DFT results

BiPO₄ [Cmcm, no. 63] / r2SCAN / average volume per atom 13 Å3/atom; vs observed: BiPO4 (P21/m): volume = 13.44 Å³/atom (diffraction)
AgPt [P4/nmm, no. 129], 2/2 superlattice / PBEsol / average volume per atom 16 Å3/atom
BaPdIn₂ [Cmcm, no. 63] / optPBE-vdW / average volume per atom 29 Å3/atom
TiTaNbIr [F-43m, no. 216] / MS1 / average volume per atom 16 Å3/atom
ordered In₀.₅Ga₀.₅As [Cm, no. 8] / PBEsol / average volume per atom 25 Å3/atom
ordered Al₀.₂₅In₀.₇₅Se [Pm-3m, no. 221] / HSE06 / average volume per atom 24 Å3/atom
Y₂CoZnC [P4/mmm, no. 123] / PET-OMat-S (machine-learned potential) / average volume per atom 18 Å3/atom
AgCd₂BO₄ [I-42m, no. 121] / PBEsol / average volume per atom 12 Å3/atom
ZrNi₆Al [P4/mmm, no. 123], at a pressure of 16 GPa / MACE-MPA-0 (machine-learned potential) / average volume per atom 11 Å3/atom
VNb₂CN₂ [I4/mmm, no. 139] / r2SCAN+D3(BJ)+SOC / average volume per atom 10 Å3/atom
ordered Ga₀.₅Al₀.₅N [R3m, no. 160], under uniaxial strain of -1% in the [11-20] direction / PBEsol / average volume per atom 11 Å3/atom
InBiTa₂O₈ [P-1, no. 2], -1.6% biaxial strain parallel to (001) / HSE06 / average volume per atom 13 Å3/atom
WAlO₄ [C2/m, no. 12], +1% biaxial strain parallel to (010) / PET-OMat-S+D3(BJ) (machine-learned potential) (remark: doubtful) / average volume per atom 11 Å3/atom; vs observed: unstrained WAlO4 (C2/m): volume = 9.78 Å³/atom (diffraction)
Rh [R-3m] / r2SCAN / average volume per atom 14 Å3/atom; vs observed: Rh (Fm-3m): volume = 13.75 Å³/atom (diffraction)
AgZnPO₄ [I-4, no. 82] / r2SCAN / average volume per atom 14 Å3/atom; vs observed: AgZnPO4 (P21/c): volume = 14.08 Å³/atom (296 K, diffraction)
Au2CuSbSe4 [I-42m] / r2SCAN+SOC / average volume per atom 25 Å3/atom
CsVSSe₂ [P-1, no. 2] / vdW-DF2 / average volume per atom 32 Å3/atom
Y₂AsN [P4/mmm, no. 123], at a pressure of 10 GPa / vdW-DF3-opt2 / average volume per atom 18 Å3/atom
CrMn₂Ga [Fm-3m, no. 225], -1.2% biaxial strain parallel to (001) / PET-OMat-S (machine-learned potential) / average volume per atom 12 Å3/atom
NiAl7 [C2/m] / EAM (force field) / average volume per atom 16 Å3/atom
Ni₆BiSb [Cmmm, no. 65] / HSE06 (remark: doubtful: it relaxed to a cell whose proportions differ from the given one's by over 8%) / average volume per atom 13 Å3/atom
Hf₃GeO₈ [Pmmm, no. 47] / PBEsol+U / average volume per atom 12 Å3/atom
L21 NbFe₂Al, +1% biaxial strain parallel to (110) / HSE06 / average volume per atom 13 Å3/atom
YScGa₂N₄ [P4/mmm, no. 123] / vdW-DF3-opt1 / average volume per atom 12 Å3/atom
InGa₂AlSb₄ [P-42m, no. 111], +2% biaxial strain parallel to (001) / r2SCAN+rVV10 / average volume per atom 31 Å3/atom
HgZn₈ [I4/mmm, no. 139] / MACE-MPA-0 (machine-learned potential) / average volume per atom 16 Å3/atom
ZrPbO₄ [I-4m2, no. 119] / PBEsol / average volume per atom 15 Å3/atom
HfAuAl [P-6m2, no. 187] / GAM / average volume per atom 18 Å3/atom
BiSbTe₂I₂ [Pm, no. 6] / rVV10 / average volume per atom 38 Å3/atom
Sc₂ZnIn [Fm-3m, no. 225] / r2SCAN / average volume per atom 20 Å3/atom
W3MoSe8 [P-6m2] / r2SCAN+rVV10 / average volume per atom 21 Å3/atom
Ga₃AlP₂As₂ [P3m1, no. 156] / WC / average volume per atom 22 Å3/atom